We ran LDA on a two-dimensional structure of α-ZrNI (Pmmn) (1L) and found that its CBM depth below vacuum is 4.8 eV.
When alpha-Ge is calculated with MACE-MPA-0 (machine-learned potential), the volume is 23 Å³ per atom. Experimentally, it has a volume of 22.63 Å³/atom (diffraction).
When the point defect As(Al)⁰ in GaAl₂As₃ (C2/m) (30 atoms/cell) is calculated with PBEsol, the D(E) averaged from about 0.4 eV below to about 0.4 eV above E_F is 0.423 states/eV per atom.
We ran LDA on SnSi₃ (C2/m) and found that its volume is 22 Å³ per atom.